Calculations on a neutral P vacancy defect in Ta₂AsP (#187) (36-atom simulation cell, with respect to the elemental phases) with PBEsol yield a formation enthalpy of 4.90 eV.
Calculations on a neutral Na vacancy defect in Na₂Sb₄O₁₁ (#167) (periodic cell with 34 atoms) with PBEsol yield a cell spin magnetic moment of 0.938 μB and a largest atomic spin magnetic moment of 0.101 μB.
Calculations on a sheet of BiSbTe3 (R3m) (3 layers) with r²SCAN+D3(BJ) (remark: doubtful) yield an electron affinity of 4.25 eV.
Calculations on HfTiO₄ (#119) with PBEsol yield a cell volume per atom of 12.6 Å^3/atom.
With TPSS, we obtain for neutral antisite As on the Sb sublattice in SrAg₄AsSb (#160) (periodic cell with 28 atoms) an average DOS within approximately ±0.4 eV of the Fermi level of 0.144 states/eV per atom.
With PBEsol, we obtain for neutral antisite Mg on the Si sublattice in MgSiO₃ (#12) (30-atom simulation cell, with respect to the elemental phases) a formation enthalpy of 4.22 eV.
With PBE, we obtain for Sb2SeTe2 (Cm) a cell volume per atom of 32.8 Å^3/atom. As measured, Sb2SeTe2 (R-3m) has a volume of 30.32 Å³/atom (302 K, diffraction).
With MACE-MPA-0 (machine-learned potential), we obtain for a neutral N vacancy defect (next to 6 Sc) in ScInN₂ (#164) (36-atom simulation cell, with respect to the elemental phases) a formation enthalpy of 3.74 eV.